Computed values

When hcp Mg (space group P63/mmc) (at 2 GPa) is calculated with r2SCAN, the resistivity ρ at 300 K is 3.9 uOhm cm. As measured, Mg (P63/mmc) at ambient pressure has a resistivity of 4.4 μΩ cm (293 K). We ran PBEsol on TiAgAl$_2$ (space group P4/mmm) and found that its resistivity ρ at 300 K is 12.4 uOhm cm. When L12 ScPt3 (space group Pm-3m) is calculated with r2SCAN, the resistivity ρ at 300 K is 16.5 uOhm cm. When A15 Nb$_3$Os (space group Pm$\bar{3}$n) is calculated with PBEsol, the resistivity ρ at 300 K is 25.5 uOhm cm. We ran PBEsol on Al (space group Fm-3m) (+2% uniaxial strain along [001]) and found that its resistivity ρ at 300 K is 2.4 uOhm cm. Measurements on unstrained Al (fcc, Fm-3m) find a resistivity of 2.82 μΩ cm (293 K). When CsCl-type SrCd is calculated with PBEsol, the resistivity ρ at 300 K is 20.2 uOhm cm. We ran PBEsol on RuAgPt$_2$ (space group P3m1) and found that its resistivity ρ at 300 K is 24.5 uOhm cm. We ran PBEsol on rock salt TiN (space group Fm$\bar{3}$m) (-2.4% axial strain in the [110] direction) and found that its resistivity ρ at 300 K is 13.5 uOhm cm. In experiments on unstrained TiN (rock-salt, Fm-3m), the resistivity is 25 μΩ cm. When ZnCu (space group Pmma) is calculated with PBEsol, the resistivity ρ at 300 K is 3.6 uOhm cm. In experiments on ZnCu (Pm-3m), the resistivity is 5 μΩ cm. We ran PBEsol on BaRh$_2$P$_2$ (space group I4/mmm) and found that its resistivity ρ at 300 K is 32.0 uOhm cm. When L12 YPt$_3$ (+2% (001) biaxial strain) is calculated with PBEsol, the resistivity ρ at 300 K is 15.8 uOhm cm. When K (space group Fm-3m) is calculated with r2SCAN, the resistivity ρ at 300 K is 3.2 uOhm cm. When K (Im-3m) is measured, the resistivity is 7.2 μΩ cm (polycrystal, 293 K, handbook value). We ran r2SCAN on AlB2-type NbB$_2$ (space group P6/mmm) (-0.5% axial strain in the [0001] direction) and found that its resistivity ρ at 300 K is 9.6 uOhm cm. In the lab, unstrained NbB2 (P6/mmm) shows a resistivity of 12 μΩ cm (298 K, probably sintered sample). We ran PBEsol on AgAl$_4$ (space group I4/mmm) and found that its resistivity ρ at 300 K is 5.4 uOhm cm. We ran PBEsol on ZrGeSb (space group P4/nmm) and found that its resistivity ρ at 300 K is 19.5 uOhm cm. When L11 PtCu is calculated with r2SCAN, the resistivity ρ at 300 K is 3.3 uOhm cm. When CsCl-type SiOs is calculated with PBEsol, the resistivity ρ at 300 K is 4.3 uOhm cm. When H-phase Ti$_2$AlN (-3% (0001) biaxial strain) is calculated with PBEsol, the resistivity ρ at 300 K is 16.4 uOhm cm. As measured, unstrained Ti2AlN (P63/mmc) has a resistivity of 39 μΩ cm (295 K). When fluorite-type CoSi$_2$ (space group Fm$\bar{3}$m) is calculated with PBEsol, the resistivity ρ at 300 K is 9.1 uOhm cm. In experiments on CoSi2 (Fm-3m), the resistivity is 15 μΩ cm (fluorite, 298 K, approximate). We ran r2SCAN on B2 PdCu and found that its resistivity ρ at 300 K is 3.7 uOhm cm. Experiment gives it a resistivity of 5.48 μΩ cm (polycrystal, 295 K, resistometry). When rock salt TiC (space group Fm$\bar{3}$m) (-1.5% strain along the [111] axis, no transverse cell relaxation) is calculated with r2SCAN, the resistivity ρ at 300 K is 11.2 uOhm cm. Measurements on unstrained TiC (Fm-3m) find a resistivity of 58.8 μΩ cm (298 K). We ran r2SCAN on B2 TiRu and found that its resistivity ρ at 300 K is 5.3 uOhm cm. When Pd (space group Fm$\bar{3}$m) (external pressure of 10 GPa) is calculated with r2SCAN, the resistivity ρ at 300 K is 7.8 uOhm cm. Experimentally, Pd (fcc, Fm-3m) at ambient pressure has a resistivity of 10.8 μΩ cm (273 K). When TiTaMo$_2$ (space group P4mm) is calculated with PBEsol, the resistivity ρ at 300 K is 15.1 uOhm cm. We ran r2SCAN on hcp Ag (space group P6$_3$/mmc) and found that its resistivity ρ at 300 K is 1.9 uOhm cm. Experimentally, Ag (Fm-3m) has a resistivity of 1.59 μΩ cm (DC). When NiAs-type ScTe (+2.4% axial strain in the [0001] direction) is calculated with PBEsol, the resistivity ρ at 300 K is 49.3 uOhm cm. We ran PBEsol on BaGe (space group Cmcm) (remark: doubtful) and found that its resistivity ρ at 300 K is 67.4 uOhm cm. When blue gold (AuIn$_2$) is calculated with PBEsol, the resistivity ρ at 300 K is 7.6 uOhm cm. Experiment gives it a resistivity of 6.3 μΩ cm (273 K). When beta′-MgAg is calculated with PBEsol, the resistivity ρ at 300 K is 3.8 uOhm cm. In the lab, MgAg (Pm-3m) shows a resistivity of 4.873 μΩ cm. When hexagonal NiS is calculated with r2SCAN, the resistivity ρ at 300 K is 42.7 uOhm cm. When rock salt HfC (space group Fm$\bar{3}$m) (strained +3% in shear between [001] and [110]) is calculated with PBEsol, the resistivity ρ at 300 K is 13.3 uOhm cm. Experiment gives unstrained HfC (cubic (A1), Fm-3m) a resistivity of 37 μΩ cm. When β1-Ni$_3$Si (-0.8% axial strain in the [110] direction) is calculated with PBEsol (remark: doubtful), the resistivity ρ at 300 K is 34.9 uOhm cm. In the lab, unstrained Ni3Si (Pm-3m) shows a resistivity of 90 μΩ cm (295 K, upper end of the range 80–90 quoted in a review's table).